Computed values

PET-MAD-S 1.6 (machine-learned potential) predicts that La3Al3Ga [Imm2, orthorhombic] (remark: doubtful: it relaxed to a cell whose proportions differ from the given one's by over 8%) has an atomic volume of 26.8 Å³/atom.
PBEsol predicts that TiMo6 [C2/m, monoclinic] has an atomic volume of 15.3 Å³/atom.
PBEsol gives CaMg2PAs [P3m1, trigonal] an atomic volume of 22.0 Å³/atom.
r2SCAN+D3(BJ) gives CuAgAu2In2Al2Te8 [C2, monoclinic] an atomic volume of 30.5 Å³/atom.
HSE06 predicts that ordered In0.2Al0.8P [I-4, tetragonal] has an atomic volume of 21.4 Å³/atom.
PBEsol gives Nb3Se12I [P4/mnc, tetragonal] an atomic volume of 26.3 Å³/atom. In the lab, Nb3Se12I (P4/mnc) shows a volume of 26.91 Å³/atom (diffraction).
PBEsol predicts that Cu2Ga2Te3S [C2, monoclinic] has an atomic volume of 24.4 Å³/atom.
PBEsol predicts that Pd2In [C2/m, monoclinic] has an atomic volume of 16.1 Å³/atom.
PET-OMAD-S+D3(BJ) (machine-learned potential) predicts that Bi3Sb3S4Te5 [P1, triclinic] has an atomic volume of 27.3 Å³/atom.
MACE-MPA-0 (machine-learned potential) gives Cs2VCl4Br2 [I4/mmm, tetragonal] an atomic volume of 35.2 Å³/atom.
PET-OMAD-S+D3(BJ) (machine-learned potential) predicts that ullmannite-type IrBiSe has an atomic volume of 20.1 Å³/atom.
HSE06 gives FeIrMnAl [F-43m, cubic] (remark: doubtful) an atomic volume of 14.0 Å³/atom.
SevenNet-0 (machine-learned potential) predicts that Ba2PdCuP2 [P-6m2, hexagonal] has an atomic volume of 24.6 Å³/atom.
PBEsol predicts that RuCo3Ni3 [I4mm, tetragonal] has an atomic volume of 10.9 Å³/atom.
r2SCAN gives Rb3LiAg2Sb2 [Pm, monoclinic] an atomic volume of 35.1 Å³/atom.
PET-MAD-S 1.6 (machine-learned potential) gives TaAuAg [P4/nmm, tetragonal] an atomic volume of 17.7 Å³/atom.